Cu2HgSnSe2Te2 (C2), In substituting for Sn, 25% In | r2SCAN | lattice constant a 13.38 Å | lattice constant b 6.040 Å | lattice constant c 6.034 Å | mean distance from the doped site to its 4 nearest neighbours 2.703 Å | change in volume per atom -0.268 %
YNiO3 (Pnma), (001) surface, 5.1 Å film | r2SCAN+rVV10 (remark: doubtful: it includes the strain energy of another functional's geometry) | surface energy 1.7 J/m²
Nb14ZnSn (P4/mmm), point defect Ta_Nb (site 1 of 5), 1 in 28 | r2SCAN | lattice constant a 6.623 Å | lattice constant c 6.589 Å | mean distance from the doped site to its 8 nearest neighbours 2.808 Å | change in volume per atom 0.075 %
MgHfCuZn (F-43m) | PBEsol | volume 16 Å³ per atom
δ-Mn2GeO4 (010), 13.9 Å film | r2SCAN (remark: not the ground state) | electron affinity 3.7 eV
CaPtGe (Imm2), (100) surface, 4.3 Å film | PBEsol (remark: doubtful) | work function 3.2 eV
IrCuZnGa (100) (I-4m2), 5.7 Å film | MACE-MPA-0 (machine-learned potential) | surface energy 1.3 J/m²
Co5Ni2Ge4 (P3m1) | r2SCAN | lattice constant a 3.956 Å | lattice constant c 9.899 Å
BaP3 (C2/m) | PBEsol | shear modulus (Hill average) 25.28 GPa | Young's modulus (Hill average) 64.26 GPa | Poisson's ratio (Hill average) 0.271 | longitudinal speed of sound in a polycrystal 4.477 km/s | transverse speed of sound in a polycrystal 2.509 km/s | elastic Debye temperature 289.0 K
Hf2Ni2AlSb (I-42d) | r2SCAN+rVV10 | volume 18 Å³ per atom
Ti2W (110) (I4/mmm), 13.5 Å film | PBEsol | density of states within about 0.2 eV of the Fermi level 1.599 states/eV per atom
V5Cr3 (110) (P4/mmm), 4.1 Å film | HSE12s (remark: doubtful) | density of states within about 0.2 eV of the Fermi level 0.976 states/eV per atom
ScTiSnN (P63mc), neutral point defect Ti_Sn, 32-atom cell, from the pure elements | HSE06 (remark: doubtful: it includes the strain energy of another functional's geometry) | formation energy 1.0 eV
CdSnWO6 (100) (P42nm), 7.3 Å film | r2SCAN | surface energy 1.0 J/m²
Nb4O5 (P42/nmc), point defect Sb_Nb, 1 in 16 | r2SCAN | lattice constant a 6.679 Å | lattice constant c 4.829 Å | mean distance from the doped site to its 5 nearest neighbours 2.185 Å | change in volume per atom 0.905 %
CdVO3 (100) (Pnma), 21.4 Å film | HSE06 | calculated band gap 2.5 eV
BaRh4Sn6 (001) (I-42m), 9.6 Å film | r2SCAN+SOC | density of states within about 0.2 eV of the Fermi level 0.535 states/eV per atom
Hf5S4Se4Te2 (Cm), Sb substituting for Se (site 3 of 4), 1 in 8 | PET-MAD-S 1.6+D3(BJ) (machine-learned potential) | substitution energy 2.7 eV
HfCu2Al (10-10) (P63/mmc), 7.2 Å film | BEEF-vdW (remark: doubtful: it includes the strain energy of another functional's geometry) | surface energy 2.2 J/m²
UMnO4 (Imma), neutral point defect Mn_U, 24-atom cell | HSE06 | calculated gap between filled and empty levels 0.000 eV | net spin moment of the cell 21 μB | largest spin moment on one atom 3.994 μB
ZrV3Mo2N6 (P3m1), neutral point defect C_i, 48-atom cell | HSE06 | density of states within about 0.4 eV of the Fermi level 0.347 states/eV per atom
rutile VO2, point defect S_O, 1 in 16 | r2SCAN | density of states within about 0.4 eV of the Fermi level 0.227 states/eV per atom | spin polarisation near the Fermi level 98.79 % | net spin moment of the cell 8 μB | largest spin moment on one atom 1.123 μB
Tl2MnBrCl5 (I4mm) | PBEsol | density 5.330 g/cm³ | mean distance to the nearest neighbour 2.525 Å | lattice constant a 6.801 Å | lattice constant c 9.711 Å | mean distance from Br to its nearest neighbour 2.422 Å | mean distance from Cl to its nearest neighbour 2.250 Å
ScInZnSe3 (110) (Cmcm), 11.2 Å film | HISS | ionization potential 5.8 eV
V3C2 (Cmcm) | PBEsol | volume 10 Å³ per atom
SrRuSi2 (010) (P21/m), 8.1 Å film | r2SCAN | mean distance to the nearest neighbour 2.531 Å | distance between the film's outermost nuclei 6.773 Å | shortest distance between two atoms 2.308 Å
Ca2FeMoO6 (P21/c) | PET-OMat-S (machine-learned potential) | volume 12 Å³ per atom [measured: volume 11.52 Å³/atom (diffraction)]
Ba2BiI (11-20) (R-3m), 12.6 Å film | r2SCAN+D4+SOC (remark: doubtful: it includes the strain energy of another functional's geometry) | surface energy 0.5 J/m²
FeMnPtPd2Ni3 (Pm) | PBEsol | volume 13 Å³ per atom
CmAs, (001) surface slab, about 12 Å thick | PBEsol | lattice constant a 4.115 Å | mean distance to the nearest neighbour 2.879 Å | height between the outermost atoms 8.844 Å
Ag9Cu (110) (C2/m), 11.2 Å film | HISS (remark: doubtful: it includes the strain energy of another functional's geometry) | surface energy 1.0 J/m²
FePd4 (110) (I4/m), 4.3 Å film | r2SCAN+SOC | net magnetic moment 0.9 μB per atom